Computed values

formula, symmetry, case, functional, remark, result, lab value
orthorhombic Na2InGaSe4, Amm2, -, MACE-MPA-0 (machine-learned potential), -, cell volume per atom 29.5 Å^3/atom, -
TiNbMo5, Fmm2, +1% uniaxial strain along [010], MACE-MPA-0 (machine-learned potential), -, cell volume per atom 16.2 Å^3/atom, -
SnS, P21/m, "+3% biaxial strain in the (010) plane, other dimensions held", HSE, -, theoretical VBM–CBM gap 1.02 eV, "unstrained SnS (orthorhombic layered, Pnma): band gap = 1.15 eV (80 K, optical absorption)"
AlB2-type vanadium diboride, P6/mmm, -, HSE, -, theoretical VBM–CBM gap 0.00 eV, "band gap = 0 eV (a metal, no gap)"
trigonal Co2AgCuAl6, P3m1, under 6 GPa, AM05, -, theoretical VBM–CBM gap 0.00 eV, -
MgSn2Se3, C2/c, -, MACE-MPA-0 (machine-learned potential), -, enthalpy of formation -0.66 eV/atom, -
rhombohedral TiVMo2O6, R3, -, mBEEF, doubtful: it includes the strain energy of another functional's geometry, enthalpy of formation -2.20 eV/atom, -
orthorhombic TaPtCu2, Pmmn, -, OFR2, -, theoretical VBM–CBM gap 0.00 eV, -
tetragonal Fe2CoGe, P4/mmm, -, HSE, doubtful, Hill shear modulus 71.64 GPa; E_VRH 181.9 GPa; C11 182.7 GPa; C12 101.5 GPa; C13 99.89 GPa; C33 218.2 GPa, -
Pd10SeS7, P1, -1% uniaxial strain along [010], r²SCAN, -, largest Pd–ligand distance in the first coordination shell 2.685 Å; mean lateral strain ε_lat 0.426 %, -
trigonal Pb5ZnSeTe5, P3m1, -, r²SCAN, -, me* 0.19 m_0, -
hexagonal Fe4PtNi, P6/mmm, "(0001) in-plane biaxial strain of +2%, no out-of-plane cell relaxation", EAM (force field), -, E(ε) − E(0) 11.80 meV per atom; average in-plane stress (tensile positive) 7.704 GPa, -
tetragonal AgMn2GaSe4, I-42m, -, PBEsol+DMFT, not the ground state, largest persistent d-electron local moment in the paramagnet 4.805 Bohr magnetons; largest equal-time local magnetic moment of any d shell 4.826 Bohr magnetons, -
hexagonal boron phosphide, P6_3/mmc, biaxially strained by +0.75% in the (0001) plane, rev-vdW-DF2, -, orientationally averaged effective hole mass (harmonic average) 0.343 m_0; E(ε) − E(0) 2.738 meV per atom; average in-plane stress (tensile positive) 3.423 GPa, -
rhombohedral SrSc2FeO6, R-3, -, LAK, -, max. atomic spin moment ms 1.919 Bohr magnetons, -
monoclinic SrTiAs2O8, C2/c, lattice parameters set to SrTiP2O8 values, r²SCAN, -, average nearest-neighbour interatomic distance 1.764 Å; avg. NN distance at the As site (4 neighbors) 1.683 Å, -
monoclinic C4H12Cl2PtS2, P2_1/c, under 1.5 GPa, r²SCAN+D3(BJ), -, cell volume per atom 10.3 Å^3/atom, -
monoclinic C13H10N4O5, C2, -, HSE06+D3(BJ), -, theoretical direct band gap 2.954 eV, -
triclinic Bi2GaSbTe6, P1, -, rVV10, -, enthalpy of formation -0.17 eV/atom, -
cubic GdSn3, Pm-3m, -, MACE-MPA-0 (machine-learned potential), not the ground state, frequency of the lowest Γ-point optical mode (negative values denote imaginary frequencies) 62.35 1/cm, -
Fe3N, P-6m2, -, PBEsol+SOC, -, total magnetic moment per atom 0.67 Bohr magnetons per atom, "Fe3N (ε, P6322): saturation moment per atom = 1.5 μB"
NdAuIn3, I4mm, on the lattice of NdCuIn3, GGA-PBEsol, -, total magnetic moment per atom 0.70 Bohr magnetons per atom, -
orthorhombic LaPdSi2, Cmcm, -, GGA-PBEsol, -, theoretical VBM–CBM gap 0.00 eV, -
monoclinic Ta4RuCo7, P2/m, "(001) in-plane biaxial strain of +2.4%, no out-of-plane cell relaxation", GGA-PBEsol, -, average nearest-neighbour interatomic distance 2.501 Å; d_min(Co–first shell) 2.365 Å; largest Co–ligand distance in the first coordination shell 2.926 Å, -